* MoReSe4, atomically thin sheet, in-plane εxx = εyy = +2%: PBE density of states N(E) averaged over approximately EF ± 0.2 eV 0.501 states/eV per atom
* Ga2Al2P3As (Cm), uniaxial ε_[001] = +1.5%, ε⊥ = 0: HSE06@PBE calculated bandgap energy 1.8 eV
* SnGeSe2 (R-3m): PET-OMat-S (machine-learned potential) average volume per atom 25 Å3/atom
* HfGeTi2O8 (Pmm2), -1% (001) biaxial strain: r²SCAN+rVV10 directionally averaged hole effective mass (harmonic mean) 2.235 mₑ, strain-induced change in total energy 2.824 meV atom⁻¹, average of the two in-plane principal stresses (tension taken as positive) -4.147 GPa
* NiBr2, sheet: r²SCAN net spin moment 0.7 μ_B/atom
* FeNiB2 (Amm2): PBEsol calculated bandgap energy 0.0 eV
* Al3Nb3N8 (Pm): rev-vdW-DF2 CBM effective mass 1.08 mₑ
* zinc-blende cadmium telluride: HSE06 calculated smallest direct gap 1.460 eV [lab value: band gap = 1.56 eV (zincblende, 300 K)]
* PdSn4 (Ccce), -1.5% biaxial strain in the (100) plane: PBE strain-induced change in total energy 3.492 meV atom⁻¹, average of the two in-plane principal stresses (tension taken as positive) -1.519 GPa
* osbornite (titanium nitride), under biaxial strain of +2% in the (001) plane, other dimensions fixed: PBEsol density of states N(E) averaged over approximately EF ± 0.2 eV 0.427 states/eV per atom, Fermi velocity averaged over the Fermi surface 6.991 10⁵ m/s, strain-induced change in total energy 16.20 meV atom⁻¹, average of the two in-plane principal stresses (tension taken as positive) 13.37 GPa
* MoO2 (Fd-3m): r²SCAN+D3(BJ) average volume per atom 11 Å3/atom [lab value: MoO2 (P21/c): volume = 10.96 Å³/atom (diffraction)]
* BiAlPAs (P3m1): PBE average volume per atom 28 Å3/atom
* RbNaO8Cl2 (R3m): PBE+D3(BJ) average volume per atom 18 Å3/atom
* Sr2ZrSnO6 (P4/m): MACE-MPA-0+D3(BJ) (machine-learned potential) (remark: without LO-TO splitting) highest-frequency Γ mode without LO–TO splitting 724 cm^-1
* HfZr3O8 (P-42m), -3% (110) biaxial strain: PBE (remark: doubtful) directionally averaged hole effective mass (harmonic mean) 1.506 mₑ
* tungsten sulfoselenide (P-6m2), under biaxial strain of +2.4% in the (0001) plane, other dimensions fixed: GFN1-xTB (tight binding) directionally averaged hole effective mass (harmonic mean) 0.697 mₑ, strain-induced change in total energy 13.76 meV atom⁻¹, average of the two in-plane principal stresses (tension taken as positive) 4.901 GPa